{"formula": "GaAl₂BN₄", "sg": "#187", "case": "at 3 GPa", "xc": "HSE06+D3(BJ)", "calculated smallest direct gap [eV]": 3.211}
{"formula": "PtTe", "sg": "R-3m", "xc": "PBE+D3(BJ)", "density of states within about 0.2 eV of the Fermi level [states/eV per atom]": 0.480, "mean Fermi velocity [10⁵ m/s]": 8.219}
{"formula": "Sc₂InAlN₄", "sg": "#160", "case": "+0.5% biaxial strain in the (0001) plane", "xc": "PET-MAD-S 1.6 (machine-learned potential)", "volume [Å³/atom]": 11}
{"formula": "Ti4CN3", "sg": "Cmmm", "xc": "GGA-PBE", "density [g/cm³]": 5.245, "mean distance to the nearest neighbour [Å]": 2.125, "lattice constant a [Å]": 6.040, "lattice constant b [Å]": 8.538, "lattice constant c [Å]": 3.014, "mean distance from the Ti site to its 6 nearest neighbours [Å]": 2.134}
{"formula": "Hf₂N₂S", "sg": "#194", "case": "-4.5% biaxial strain in the (0001) plane", "xc": "GGA-PBEsol", "remark": "without LO-TO splitting", "top optical phonon [cm-1]": 715}
{"formula": "W₂Ta", "sg": "#139", "xc": "GGA-PBE", "density of states within about 0.2 eV of the Fermi level [states/eV per atom]": 0.380, "mean Fermi velocity [10⁵ m/s]": 8.194}
{"formula": "zinc-blende HgSe", "sg": "F-43m", "xc": "MACE-MPA-0 (machine-learned potential)", "bulk modulus [GPa]": 40, "expt.": "bulk modulus = 51.6 GPa (zinc blende, high-pressure elastic constant measurement)"}
{"formula": "CuTlSn₂P₄", "sg": "#82", "xc": "PET-MAD-S 1.6 (machine-learned potential)", "bulk modulus [GPa]": 68}
{"formula": "Cu₃AsS₄", "sg": "#215", "xc": "PET-MAD-S 1.6 (machine-learned potential)", "energy of formation [eV/atom]": -0.1, "expt.": "Cu3AsS4 (enargite, Pmn21): formation enthalpy = -179 kJ/mol (298.15 K)"}
{"formula": "cubic BaZrO₃", "sg": "#221", "xc": "HSE06@PBE", "calculated smallest direct gap [eV]": 5.329, "expt.": "smallest direct gap = 4.89 eV (cubic perovskite, UV-visible transmittance)"}
{"formula": "InBNP", "sg": "#156", "case": "at 8 GPa", "xc": "GGA-PBEsol", "lowest optical phonon at the zone centre (negative if imaginary) [cm⁻¹]": 120.5}
{"formula": "AuPb₂Ge₂", "sg": "#41", "xc": "SevenNet-0 (machine-learned potential)", "energy of formation [eV/atom]": 0.0}